Simulation summary

Sr<sub>2</sub>AuAl [Amm2, No. 38] by DFT-PBEsol => compression modulus 34 GPa
BaCuSeO<sub>6</sub> [P312, No. 149] by MACE-MPA-0 (machine-learned potential) => compression modulus 77 GPa
NaCd<sub>2</sub>AlTe<sub>4</sub> [I-42m, No. 121] by DFT-r2SCAN => compression modulus 34 GPa
Ta<sub>3</sub>Ag [Cmmm, No. 65], at 8 GPa by HSE12s => compression modulus 203 GPa
La2LuSn2 [Immm] by DFT-PBEsol => compression modulus 58 GPa
InB<sub>2</sub>NSb<sub>2</sub> [P3m1, No. 156] by PET-MAD-S 1.6 (machine-learned potential) => compression modulus 94 GPa
TaPbSe2 [P63/mmc] by DFT-PBEsol => compression modulus 68 GPa
MgTiRh<sub>4</sub>Zn<sub>2</sub> [I-4m2, No. 119] by PET-OMat-S (machine-learned potential) => compression modulus 162 GPa
MgMnFe2N [P4/mmm] by MACE-MPA-0 (machine-learned potential) => compression modulus 132 GPa
Co<sub>6</sub>Pd<sub>5</sub>Ni [Immm, No. 71] by EAM (force field) (remark: doubtful: it relaxed to a cell whose proportions differ from the given one's by over 8%) => compression modulus 181 GPa
carbon monoxide [Fm-3m, No. 225] by r2SCAN+rVV10 => compression modulus 191 GPa [measured: CO (P63/mmc): bulk modulus = 1.338 GPa (single crystal, 67.6 K, adiabatic)]
AlMo<sub>8</sub> [I4/mmm, No. 139] by PET-OMat-S (machine-learned potential) => compression modulus 228 GPa
Ta<sub>3</sub>TiW<sub>2</sub>C<sub>3</sub> [P3m1, No. 156] by MACE-MPA-0 (machine-learned potential) (remark: doubtful: the cell is unstable against strain in DFT) => compression modulus 255 GPa
Ir2RhCo4Ni [P4/mmm] by MACE-MPA-0 (machine-learned potential) => compression modulus 242 GPa
FeCoPt<sub>4</sub> [P2<sub>1</sub>/m, No. 11] by PET-OMat-S (machine-learned potential) => compression modulus 116 GPa
Zr<sub>6</sub>NiGe<sub>2</sub> [P-62m, No. 189] by SevenNet-l3i5 (machine-learned potential) => compression modulus 123 GPa
W<sub>3</sub>MoCu<sub>2</sub>Al<sub>10</sub> [P4/mmm, No. 123] by EAM (force field) => compression modulus 112 GPa
MgPd<sub>4</sub>Cu<sub>4</sub> [I4/mmm, No. 139] by PET-OMat-S (machine-learned potential) => compression modulus 132 GPa
Ca<sub>2</sub>MgAuN [P4/mmm, No. 123], on the lattice of Ca2MgZnN by SOGGA => compression modulus 59 GPa
LaY2Zn6Al6 [Fmmm] by DFT-PBEsol => compression modulus 87 GPa
Ti<sub>6</sub>NiBi<sub>2</sub> [P-62m, No. 189] by DFT-PBEsol => compression modulus 117 GPa
cadmium oxide [Fm-3m, No. 225] by SevenNet-l3i5 (machine-learned potential) => compression modulus 127 GPa [measured: bulk modulus = 148 GPa (halite, static compression)]
SrPbW2O8 [I-4] by PET-MAD-S 1.6 (machine-learned potential) => compression modulus 74 GPa
Hg<sub>2</sub>Zn<sub>3</sub>Se<sub>3</sub>Te<sub>2</sub> [R3m, No. 160] by Stillinger-Weber (force field) => compression modulus 59 GPa
IrAlCoCu [P3m1, No. 156] by SevenNet-l3i5 (machine-learned potential) => compression modulus 189 GPa
Zr5Au3 [P4/mmm] by DFT-r2SCAN => compression modulus 130 GPa
HgFeRh<sub>4</sub>Al<sub>2</sub> [P4/mmm, No. 123] by DFT-PBEsol => compression modulus 207 GPa
GaAl4Sb5 [I-4m2] by MACE-MPA-0 (machine-learned potential) => compression modulus 53 GPa
AgZnNbO<sub>4</sub> [I-4, No. 82] by CHGNet 0.3.0 (machine-learned potential) => compression modulus 40 GPa
Ca4ZnPb2 [R-3m], on the lattice of Ca4HgPb2 by DFT-PBEsol => compression modulus 31 GPa
In<sub>2</sub>Al<sub>4</sub>As<sub>5</sub>P [P3m1, No. 156] by DFT-PBEsol => compression modulus 68 GPa
BaCaZnP<sub>2</sub> [Cmc2<sub>1</sub>, No. 36] by PET-OMat-S (machine-learned potential) => compression modulus 48 GPa